Calculated properties

## MgInBr$_{3}$ (R3m)
r2SCAN+rVV10 results
energy of formation: -1.26 eV per atom

## LiAu3 (P63/mmc)
r2SCAN meta-GGA results
energy of formation: -0.36 eV per atom

## AgBr (silver bromide) (P4/nmm)
HSE06+D3 results
energy of formation: -0.38 eV per atom
experiment: AgBr (bromargyrite, Fm-3m): formation enthalpy -100.4 kJ/mol, or -0.5203 eV/atom (298 K)

## Cs$_{2}$TlGaF$_{6}$ (Fm$\bar{3}$m)
r2SCAN meta-GGA results
energy of formation: -2.84 eV per atom

## CaLaH$_{4}$F (R3m)
r2SCAN meta-GGA results
energy of formation: -1.41 eV per atom

## kotulskite (palladium monotelluride)
r2SCAN+rVV10 results
energy of formation: -0.36 eV per atom
experiment: formation enthalpy -9 kcal/mol, or -0.195 eV/atom (298 K)

## pyrochlore Y2Ti2O7 (Fd-3m)
r2SCAN meta-GGA results
energy of formation: -3.65 eV per atom
experiment: formation enthalpy -3874 kJ/mol (298 K)

## BaNiBeP2 (I-4m2)
GGA-PBEsol results
energy of formation: -0.76 eV per atom

## Li$_{2}$Pt (P6/mmm)
r2SCAN meta-GGA results
energy of formation: -0.56 eV per atom

## P$_{8}$O$_{19}$ (Pm)
r2SCAN+rVV10 results
energy of formation: -2.12 eV per atom

## BiSCl (bismuth sulfochloride) (Pnma)
optB86b-vdW results
energy of formation: -0.76 eV per atom
experiment: formation enthalpy -207.5 kJ/mol (powder, 298 K, decomposition pressure measurements)

## BaMg$_{2}$Ga$_{2}$N$_{4}$ (P4/m)
r2SCAN meta-GGA results
energy of formation: -0.80 eV per atom

## Na$_{2}$LiFeF$_{6}$ (Fm$\bar{3}$m)
r2SCAN+U results
energy of formation: -2.88 eV per atom

## CdZn(SeCN)$_{4}$ (zinc cadmium selenocyanate) (I$\bar{4}$)
r2SCAN meta-GGA results
energy of formation: 0.11 eV per atom

## AgZn$_{2}$GaTe$_{4}$ (I$\bar{4}$)
r2SCAN+rVV10 results
energy of formation: -0.40 eV per atom

## NaLaPdO3 (C2/m)
r2SCAN meta-GGA results
energy of formation: -2.15 eV per atom

## LiIrSb (P4/nmm)
r2SCAN meta-GGA results
energy of formation: -0.48 eV per atom

## Mg2AuGa (Fm-3m)
r2SCAN meta-GGA results
energy of formation: -0.36 eV per atom

## IrPSe (Pmn21)
r2SCAN+rVV10 results
energy of formation: -0.73 eV per atom

## K$_{4}$ZrTe$_{3}$Se (Pnma)
r2SCAN+rVV10 results
energy of formation: -1.28 eV per atom

## LiCu$_{2}$NbS$_{4}$ (P$\bar{4}$2m)
r2SCAN+rVV10 results
energy of formation: -0.88 eV per atom

## CsLaHg$_{2}$Zn$_{2}$ (P$\bar{3}$m1)
r2SCAN meta-GGA results
energy of formation: -0.29 eV per atom

## HgInF$_{4}$ (P$\bar{1}$)
r2SCAN meta-GGA results
energy of formation: -2.29 eV per atom

## Ti$_{2}$AlO (P6$_{3}$/mmc)
r2SCAN meta-GGA results
energy of formation: -1.60 eV per atom

## YB$_{3}$O$_{6}$ (yttrium metaborate) (P$\bar{6}$m2)
r2SCAN meta-GGA results
energy of formation: -2.87 eV per atom

## SrAu4Zn (P-6m2)
r2SCAN+rVV10 results
energy of formation: -0.44 eV per atom

## CsSb2ClF6 (Cm)
r2SCAN+rVV10 results
energy of formation: -2.50 eV per atom

## CsBCl4 (I41/amd)
r2SCAN+rVV10 results
energy of formation: -1.62 eV per atom
experiment: CsBCl4 (phase not stated): formation enthalpy -225 kcal/mol

## HfH (hafnium monohydride) (P4$_{2}$/mmc)
GGA-PBEsol results
energy of formation: -0.45 eV per atom

## Na4Zn3Ni9O16 (P-1)
r2SCAN meta-GGA results
energy of formation: -1.34 eV per atom

## Ca$_{3}$Y$_{2}$Sc$_{3}$Al$_{4}$ (P4/mmm)
r2SCAN meta-GGA results
energy of formation: -0.28 eV per atom

## Ba$_{3}$Ga$_{2}$TiO$_{8}$ (Pc)
r2SCAN meta-GGA results
energy of formation: -2.81 eV per atom